First-principles data

Compound & Symmetry & Functional & Atomic volume [Å^3/atom] & measured \\
\hline
trigonal Bi$_{4}$GeTe$_{7}$ & No. 164 & r2SCAN0 & 34.4 & - \\
orthorhombic lithium metasilicate (Li$_{2}$SiO$_{3}$) & No. 36 & r²SCAN & 9.8 & volume = 9.83 Å³/atom (298 K, diffraction) \\